In the lab, SrCaSn (Pnma) shows a volume of 35.12 Å³/atom (diffraction). According to r2SCAN meta-GGA, SrCaSn (P4/nmm) has an atomic volume of 36.1 Å3/atom. According to r2SCAN meta-GGA, La3Cu4Zn4 (#71) has an atomic volume of 20.2 Å3/atom. At the r2SCAN meta-GGA level, Zr6IrAs2 (#189) shows an atomic volume of 20.1 Å3/atom. Experiment gives SrMoO4 (I41/a) a volume of 14.71 Å³/atom (diffraction). At the r2SCAN meta-GGA level, strontium molybdate (#63) shows an atomic volume of 16.6 Å3/atom. According to r²SCAN+rVV10, RbNpTeSe (#160) has an atomic volume of 35.5 Å3/atom. At the r2SCAN meta-GGA level, ZrNiAuAl (#187) shows an atomic volume of 16.4 Å3/atom. At the r2SCAN meta-GGA level, La2MgIr2 (#71) shows an atomic volume of 23.0 Å3/atom. According to r2SCAN meta-GGA, CaRh6Sb3As (#187) has an atomic volume of 17.4 Å3/atom. At the r2SCAN meta-GGA level, SrCl2F8 (#97) shows an atomic volume of 15.9 Å3/atom. At the r2SCAN meta-GGA level, Ni8GaSi2 (#12) shows an atomic volume of 10.8 Å3/atom. At the r2SCAN meta-GGA level, Ba3Mg8Zn3 (#71) shows an atomic volume of 29.1 Å3/atom. Measurements on (ClO2)SbF6 (P2/c) find a volume of 14.86 Å³/atom (100 K, diffraction). At the r²SCAN+rVV10 level, (ClO2)SbF6 (#13) shows an atomic volume of 13.9 Å3/atom. According to r2SCAN meta-GGA, CrPt2Si3 (#26) has an atomic volume of 13.9 Å3/atom. According to r2SCAN meta-GGA, TaNb3Se2 (#12) has an atomic volume of 18.7 Å3/atom. According to r²SCAN+rVV10, Ag2HgSnI6 (#1) has an atomic volume of 36.8 Å3/atom. At the r²SCAN+rVV10 level, Ba3Au4Bi2 (C2/m) shows an atomic volume of 30.8 Å3/atom. According to r2SCAN meta-GGA, Mg8PdPt2 (#71) has an atomic volume of 18.2 Å3/atom. According to r2SCAN meta-GGA, VAl (#51) has an atomic volume of 14.3 Å3/atom. In the lab, Zr3In (Pm-3m) shows a volume of 22.18 Å³/atom (diffraction). According to r2SCAN meta-GGA, Zr3In (#223) has an atomic volume of 22.5 Å3/atom. According to r2SCAN meta-GGA, Mg4AgAu2 (#166) has an atomic volume of 19.2 Å3/atom. According to r2SCAN meta-GGA, MnRuP (P-62m) has an atomic volume of 13.4 Å3/atom. According to r2SCAN meta-GGA, Ca2MgIr2 (#15) has an atomic volume of 21.7 Å3/atom. According to r2SCAN meta-GGA, CsSr4(BO3)3 (#40) has an atomic volume of 13.9 Å3/atom. According to r2SCAN meta-GGA, CaAgGa2 (#62) has an atomic volume of 19.8 Å3/atom.